triclinic MgV2O6 (magnesium vanadium oxide) (space group P-1, #2) was studied in r²SCAN+U, where its compression modulus equals 90 GPa. Within GGA-PBEsol, the (321) surface plane of tetragonal Nb4CrSi3 (niobium chromium silicide) (space group I4/mcm, #140) (without spin polarization) is found to have a WF of 4.35 eV. orthorhombic intermetallic LaPtAg (space group Cmcm, #63) (gap: HSE06, wavelength: 248, period: 100, width: 30, height: 150) was studied in Meep, on PBEsol, where its WGP extinction ratio at 248 nm equals 26.1 dB and its TM transmittance of the wire-grid polarizer at 248 nm equals 46 %. YPt2Ge (space group Pnma) was studied in r²SCAN, from the Fermi surface, where its average plasma frequency equals 2.68 eV. Experiment gives GaN (P63mc) a volume of 11.52 Å³/atom (diffraction). alpha-GaN was studied in HSE, where its V/N equals 11.4 Å³/atom. 8H hexagonal perovskite Ba2CrTaO6 was studied in r²SCAN, where its V/N equals 13.4 Å³/atom. O1-NiO2 was studied in r²SCAN+U+rVV10, where its G equals 54 GPa and its Young's modulus of elasticity equals 134 GPa. Within HSE, monoclinic Al2Si2O7 (space group C2/c, #15) (remark: without LO-TO splitting) is found to have a highest phonon wavenumber at q = 0 (without LO–TO splitting) of 1135 cm^-1. monoclinic La3P2Te (space group C2/m, #12) was studied in r²SCAN, where its total magnetic moment per atom equals 0.00 μ_B/atom. Within phonons at Γ and the response to a field (r²SCAN+rVV10), tetragonal BeSnSb2 (beryllium tin antimonide) (space group I-42d, #122) (temperature: 900, bands: hse06, carriers: holes, doping: 19) is found to have an ε_static as supplied to AMSET of 15.0 and a ħω_po of 17 meV. Within r²SCAN+U, orthorhombic Li5MnF8 (lithium manganese fluoride) (space group Cmmm, #65) is found to have a theoretical minimum direct band gap of 1.93 eV. triclinic LiNb2O5 (lithium niobium oxide) (space group P-1, #2) was studied in r²SCANh, where its theoretical minimum direct band gap equals 0.91 eV, its theoretical electronic band gap E_g with SOC included equals 0.89 eV, its mass density equals 4.96 g/cm3 and its energy above the convex hull of competing phases equals 61 meV/atom. CaFe2O4-type BaDy2O4 was studied in r²SCAN, where its largest principal value of the r2SCAN BTE lattice thermal conductivity tensor at room temperature equals 9.18 W m-1 K-1. Within HSE, monoclinic MnZr2Se4 (manganese zirconium selenide) (space group C2/m, #12) is found to have a phonon MFP at 50% of cumulative κ_L at room temperature from the HSE06 Boltzmann transport equation of 15.5 nm and a relative contribution of four-phonon processes to the scattering of heat-carrying modes at room temperature, from the Boltzmann transport equation with HSE06 of 6.1 %. Within Boltzmann equation in r²SCAN, with Pd's mass set to 58.7, CuPdSbS3 (space group P212121) (temperature: 300, mass of: Pd, mass: 58.7) is found to have a share of κ_lat due to interband phonon tunnelling at room temperature (r2SCAN, Boltzmann equation, mass substitution on one element) of 4.86 %, a four-phonon contribution to the total scattering rate of heat-carrying phonons at room temperature with one element's mass modified (BTE, r2SCAN) of 7.2 %, a phonon MFP at 50% κ_L accumulation at room temperature from the r2SCAN BTE with the atomic mass of one element modified of 74.6 nm, a κ_ph,a (300 K, r2SCAN BTE, modified mass for one atomic species) of 2.70 W m-1 K-1, a b-direction κ_ph at room temperature from the Peierls–Boltzmann equation at the r²SCAN level, with one element assigned a different atomic mass of 4.34 W m-1 K-1 and a c-axis lattice thermal conductivity at room temperature from the Boltzmann transport equation in r2SCAN with the atomic mass of one element altered of 2.55 W m-1 K-1. Within r²SCAN, rhombohedral Ba6In2O (barium indium oxide) (space group R-3, #148) (remark: the magnetic order is undecided) is found to have a total magnetic moment per atom of 0.10 μ_B/atom. Within r²SCAN+U, CaAl2(PO4)2F2 (space group C2) is found to have a V/N of 11.0 Å³/atom. Within G0W0 from r²SCAN, with spin-orbit coupling where it matters, at 300 K, hexagonal BaIn2P2 (barium indium phosphide) (space group P63/mmc, #194) is found to have a valence-band density of states mass from G₀W₀ of 0.23 m0. Within GGA-PBEsol, the (201) surface plane of orthorhombic intermetallic LaPdSn (space group Pnma, #62) is found to have a WF of 3.30 eV. orthorhombic ZrSnO4 (zirconium tin oxide) (space group Cmmm, #65) was studied in r²SCAN, where its largest principal value of the r2SCAN BTE lattice thermal conductivity tensor at room temperature equals 39.19 W m-1 K-1 and its r2SCAN gain in phonon thermal conductivity at room temperature with all elements monoisotopic equals 2.86 %. In the lab, PbSe (Fm-3m) shows a shear modulus of 25.3 GPa (300 K, from measured sound speeds, ultrasonic pulse-echo). In the lab, PbSe (rock salt, Fm-3m) shows a Young's modulus of 65.2 GPa (ultrasonic sound velocity). B2 PbSe was studied in r²SCAN+rVV10, where its G equals 17 GPa and its Young's modulus of elasticity equals 46 GPa. Tm2SiO5 (space group P21/c) was studied in r²SCAN, where its mass density equals 7.67 g/cm3 and its energy above the convex hull of competing phases equals 16 meV/atom. LiNbO2 (space group P63/mmc) was studied in HSE06 with spin-orbit coupling, where its E_inv (HSE06, negative for inverted bands) equals 2.34 eV, its HSE06+SOC band gap equals 2.34 eV and its HSE06 topological band gap equals 0.00 eV. Within r²SCAN, from the Fermi surface, Pd3Au2H (space group Imm2) is found to have an average plasma frequency of 5.65 eV.